Task: estimate the DFT (PBEsol) result for Co7 Cr1 [P4/mmm] (-1.5% biaxial strain in the (001) plane) (remark: doubtful).
Answer: cell length a 4.827 Å, lattice parameter c 3.502 Å, mass per unit volume 9.456 g/cm3, average nearest-neighbor distance 2.412 Å, shortest Co nearest-neighbour distance 2.412 Å and distance from cobalt to the furthest atom in its first coordination sphere 2.446 Å

Task: estimate the HSE06 hybrid DFT result for Cl6 In1 Na3 [R3] (at 4 GPa).
Answer: cell length a 6.652 Å, lattice parameter c 17.58 Å, mass per unit volume 2.931 g/cm3, average nearest-neighbor distance 2.538 Å, shortest In nearest-neighbour distance 2.483 Å and distance from indium to the furthest atom in its first coordination sphere 2.515 Å

Task: estimate the r2SCAN meta-GGA result for Au2 Bi1 In1 Sn1 [C2/m].
Answer: cell length a 13.88 Å, lattice parameter b 4.481 Å, lattice parameter c 10.34 Å, mass per unit volume 10.97 g/cm3, average nearest-neighbor distance 2.827 Å and lattice parameter β (conventional cell) 128.1 degrees

Task: estimate the DFT (PBEsol) result for Ge6 S2 Se3 Te1 [P1] (-2% biaxial strain in the (001) plane).
Answer: cell length a 6.642 Å, lattice parameter b 6.670 Å, lattice parameter c 6.872 Å, mass per unit volume 5.611 g/cm3, average nearest-neighbor distance 2.558 Å and shortest Ge nearest-neighbour distance 2.464 Å

Q: What does r2SCAN meta-GGA give for Pb4SSe2Te [C2/m]?
A: The cell length a is 14.60 Å, the lattice parameter b is 4.396 Å, the lattice parameter c is 7.594 Å, the mass per unit volume is 7.931 g/cm3, the average nearest-neighbor distance is 3.072 Å and the lattice parameter β (conventional cell) is 99.84 degrees.

Task: estimate the r2SCAN+rVV10 result for Ca2 Cr1 I6 [P-31m] (at 1 GPa).
Answer: cell length a 7.431 Å, lattice parameter c 6.743 Å, mass per unit volume 4.602 g/cm3, average nearest-neighbor distance 2.941 Å and avg. NN distance at the Cr site (6 neighbors) 2.900 Å

Q: What does rVV10 give for C6H6F8O6 [C2/c] (at 4 GPa)?
A: The cell length a is 19.14 Å, the lattice parameter b is 4.892 Å, the lattice parameter c is 10.06 Å, the mass per unit volume is 2.383 g/cm3, the average nearest-neighbor distance is 1.237 Å and the shortest C nearest-neighbour distance is 1.249 Å.
In the lab, C6H6F8O6 (C2/c) shows a = 21.793, b = 5.254, c = 10.807 Å (single crystal, 293 K, single-crystal diffraction, on the paper's own axes).

Q: What does r2SCAN meta-GGA give for Hf2CAs [P63/mmc] (+1% biaxial strain in the (0001) plane)?
A: The cell length a is 3.482 Å, the lattice parameter c is 12.23 Å, the mass per unit volume is 11.48 g/cm3, the average nearest-neighbor distance is 2.446 Å, the shortest Hf nearest-neighbour distance is 2.356 Å and the distance from hafnium to the furthest atom in its first coordination sphere is 2.356 Å.

Q: What does r2SCAN meta-GGA give for S1 Sc4 Zr1 [C2/c] (at 0.5 GPa)?
A: The cell length a is 15.20 Å, the lattice parameter b is 5.913 Å, the lattice parameter c is 6.353 Å, the mass per unit volume is 3.659 g/cm3, the average nearest-neighbor distance is 2.616 Å and the shortest S nearest-neighbour distance is 2.474 Å.

Task: estimate the r2SCAN meta-GGA result for Au2 La1 Li2 [I4/mmm] (-1.6% biaxial strain in the (001) plane).
Answer: cell length a 3.949 Å, lattice parameter c 13.37 Å, mass per unit volume 8.708 g/cm3, average nearest-neighbor distance 2.804 Å, shortest Li nearest-neighbour distance 2.715 Å and distance from lithium to the furthest atom in its first coordination sphere 2.792 Å

Task: estimate the r2SCAN meta-GGA result for Fe3 Ru1 Ti4 [I4/mmm] (at 4 GPa).
Answer: cell length a 4.184 Å, lattice parameter c 23.68 Å, mass per unit volume 7.372 g/cm3, average nearest-neighbor distance 2.553 Å, shortest Ru nearest-neighbour distance 2.576 Å and distance from ruthenium to the furthest atom in its first coordination sphere 2.578 Å

Q: What does DFT (PBEsol) give for Co7 Ir1 [P4/mmm]?
A: The cell length a is 4.084 Å, the lattice parameter c is 5.347 Å, the mass per unit volume is 11.26 g/cm3 and the average nearest-neighbor distance is 2.418 Å.

Task: estimate the r2SCAN meta-GGA result for FeRu5Sn6 [C2/m].
Answer: cell length a 10.96 Å, lattice parameter b 8.814 Å, lattice parameter c 5.408 Å, mass per unit volume 9.038 g/cm3, average nearest-neighbor distance 2.666 Å and lattice parameter β (conventional cell) 116.4 degrees

Task: estimate the HSE06+D3 result for thiourea (CH4N2S) [Pnma] (at 4 GPa).
Answer: cell length a 6.725 Å, lattice parameter b 8.027 Å, lattice parameter c 5.229 Å, mass per unit volume 1.791 g/cm3, average nearest-neighbor distance 1.137 Å and shortest C nearest-neighbour distance 1.324 Å
As measured, CH4N2S (Pnma) has a = 7.657, b = 8.588, c = 5.485 Å (diffraction, on the paper's own axes).

Q: What does HSE06+D3 give for C5H3I2N [Fmm2] (+0.75% uniaxial strain along [100])?
A: The cell length a is 7.052 Å, the lattice parameter b is 17.25 Å, the lattice parameter c is 6.219 Å, the mass per unit volume is 2.905 g/cm3, the average nearest-neighbor distance is 1.332 Å and the shortest C nearest-neighbour distance is 1.080 Å.
Experiment gives C5H3I2N (Fmm2) a = 6.804, b = 17.011, c = 6.196 Å (148 K, diffraction, on the paper's own axes).

Task: estimate the r2SCAN meta-GGA result for In3 N7 Sc4 [I4/mmm] (at 6 GPa).
Answer: cell length a 3.205 Å, lattice parameter c 31.82 Å, mass per unit volume 6.322 g/cm3, average nearest-neighbor distance 2.224 Å, shortest In nearest-neighbour distance 2.266 Å and distance from indium to the furthest atom in its first coordination sphere 2.330 Å